Calculated properties

Crystal & Space group & System & Method & Theoretical energy gap [eV] & measured \\
\hline
Fe$_3$Ni$_2$ & R$\bar{3}$m & - & PBE & 0.0 & - \\
alpha-MoGe$_2$ & - & (001)-oriented surface, 12.8 Å film & PBEsol & 0.0 & bulk MoGe2 (phase not stated): band gap 0 eV (metallic, no gap) \\
KO$_3$Cl & Pnma & (100)-oriented surface, 13.8 Å film & PBEsol & 5.3 & bulk KO3Cl (P21/m): band gap 8.0 eV (reflection and photoemission yield spectra) \\
zinc-blende ZnS & - & (110)-oriented surface, 17.1 Å film & HSE06@PBE & 3.5 & bulk ZnS (zincblende, F-43m): band gap 3.66 eV (300 K, direct) \\
Ba3GaN3 & P63/m & (0001) surface, 8.5 Å film & PBE0@PBE & 2.2 & - \\
B1 HfC & - & (001)-oriented surface, 13.8 Å film & PBE & 0.0 & - \\
AlInGa4Sb6 & Cm & - & r²SCANh & 0.7 & - \\
B-Ta2O5 & C2/c & - & r2SCAN & 3.6 & Ta2O5 (phase not stated): band gap 3.85 eV (crystalline) \\
fcc Pt & - & (110)-oriented surface, 6.9 Å film & PBE & 0.0 & bulk Pt (Fm-3m): band gap 0 eV (a metal, no gap) \\
BiSbTe3 & P2/m & - & HSE06@PBE & 0.5 & - \\
AlB$_2$N$_3$ & I$\bar{4}$m2 & (100)-oriented surface, 8.1 Å film & HSE06@PBE & 2.8 & - \\
In$_6$Se$_5$S & Cm & nanosheet, 2 layers & PBE0@PBE & 2.3 & - \\
TiMoAlC & P$\bar{3}$m1 & (11$\bar{2}$0)-oriented surface, 7.6 Å film & PBEsol & 0.0 & - \\
BPS$_4$ & I$\bar{4}$ & - & HSE06@PBE & 3.3 & BPS4 (alloy, Ibam): band gap 3.3 eV (UV-vis-NIR spectroscopy) \\
K$_2$WCl$_6$ & Fm$\bar{3}$m & (111)-oriented surface, 17.3 Å film & PBE & 0.0 & - \\
CdPbSeTe & P3m1 & (11$\bar{2}$0)-oriented surface, 6.9 Å film & PBEsol & 1.5 & - \\